crystal  space group  system  theory  remark  result  lab value
ordered SnHgSe₀.₅Te₁.₅  R3̄m  -  r2SCAN  -  formation enthalpy -0.2 eV atom⁻¹  -
Ca₂O₈Si₃  C2/m  -  r2SCAN  -  formation enthalpy -3.1 eV atom⁻¹  -
As₂BaGe₂  P4₂mc  +1.5% shear strain between [001] and [100]  PET-OMAD-S (machine-learned potential)  -  E_strain 0.496 meV atom⁻¹; shear stress 0.415 GPa  -
InNiPd₃Sc  R3m  -  PET-OMat-S (machine-learned potential)  without LO-TO splitting  highest Γ-point phonon frequency 305 cm⁻¹  -
Ga₆NP₂Sb₃  P3m1  -  HSE06  -  D(E) averaged from about 0.4 eV below to about 0.4 eV above E_F 0.091 states/eV per atom  -
MgSeTe₂Zn₂  P3m1  -  r2SCAN  -  orientationally averaged effective hole mass (harmonic average) 0.326 m₀; G_H 21.00 GPa; polycrystalline Young's modulus (Hill) 54.99 GPa; c11 78.93 GPa; c12 32.26 GPa  -
MoWSb3  Cm  at 1 GPa  r2SCAN  -  largest W–ligand distance in the first coordination shell 2.926 Å; (V − V_0)/V_0 -0.865 %  -
AuLiO₄Sr₂  P4/mmm  -2% biaxial strain in the (001) plane  TASK  -  theoretical E_gap 2.2 eV  -
Al₆IrNi₄Rh  I4mm  -  PBEsol  -  lowest q = 0 optical phonon frequency ν_opt (minus sign if imaginary) 114.8 cm⁻¹  -
CaGe₄O₉  C2  +0.5% biaxial strain in the (010) plane  PBEsol  doubtful  orientationally averaged effective hole mass (harmonic average) 3.653 m₀  -
C₁₀H₁₄O₄Pt  P1̄  -2.4% biaxial strain in the (001) plane  HSE06+D3  -  V/N 9 Å³/atom  unstrained C10H14O4Pt (P-1): volume 9.54 Å³/atom (200 K, diffraction)
Ca₂MgO₃  Immm  -  LDA  -  V/N 12 Å³/atom  -